Calculated properties

compound & space group & method & volume per atom [Å³/atom] & measured \\
\hline
CdIn & I41md & DFT-r2SCAN & 24.7 & - \\
TaS2 & P6_3/mmc & DFT-r2SCAN & 20.5 & volume = 19.18 Å³/atom (diffraction) \\
Cs2Hf3O8 & P2_1/m & r2SCAN0 & 21.5 & - \\
orthorhombic Ti4Bi4CaO15 & - & DFT-HSE06 & 12.6 & - \\
GeSi7C8 & P-4m2 & DFT-HSE06 & 10.5 & - \\
Ni2Dy2Sb & P4/mbm & DFT-r2SCAN & 19.5 & - \\
ordered ZnSb1.5As0.5 & P2_1/c & DFT-r2SCAN & 28.8 & - \\
V2Nb7O10 & P4/mmm & r2SCAN+U & 11.8 & - \\
LiSi2P3 & Cmc2_1 & DFT-HSE06 & 19.0 & - \\
Y4Lu2Li2N7 & R3m & DFT-r2SCAN & 13.2 & - \\
RuLiO2 & Fd-3m & SCAN & 9.1 & - \\
WTa7 & P-4m2 & DFT-r2SCAN & 18.2 & - \\
InCdGeAsSeCl2 & P3m1 & DFT-r2SCAN & 27.5 & - \\
ZnNa2SiS4 & Pc & r2SCAN+rVV10 & 21.3 & - \\
Sc2C & P-3m1 & rev-vdW-DF2 & 17.7 & - \\
Bi2Y9Te8 & R-3m & r2SCAN+rVV10 & 30.9 & - \\
NaLi3CuAgSb2 & Pmm2 & r2SCAN+rVV10 & 17.6 & - \\
Ni2RhIr2 & C2/m & r2SCAN+rVV10 & 12.6 & - \\
Hg5S4O14 & C2 & rev-vdW-DF2 & 17.0 & - \\
K2Cu3Se4O12 & P-1 & r2SCAN+U & 14.4 & - \\
TiYBaN3 & C2/c & HSEsol & 15.2 & - \\
Pr2OCl3 & C2/m & r2SCAN+rVV10 & 24.5 & - \\
Zn2CuLuTe4 & R3m & r2SCAN+rVV10 & 27.5 & - \\
MoZnN2 & P6_3mc & r2SCAN+rVV10 & 10.4 & - \\
WTi2MgN4 & P6_3/mmc & DFT-r2SCAN & 9.8 & - \\
ScGa3S6 & P31 & DFT-r2SCAN & 22.9 & - \\
Cd2CuLa5 & I4/mcm & DFT-PBEsol & 28.8 & - \\
Cd4Sn3 & R-3m & DFT-r2SCAN & 25.0 & - \\
Sb4O2TeSeS2 & Cm & HSE06+D3 & 22.5 & - \\
K3O2Br & P4/mmm & r2SCAN+rVV10 & 25.8 & - \\
Ta2CuO6 & Pbcn & r2SCAN+U & 11.3 & - \\
ordered W0.5Mo0.5S2 & P-6m2 & vdW-DF-cx & 17.7 & - \\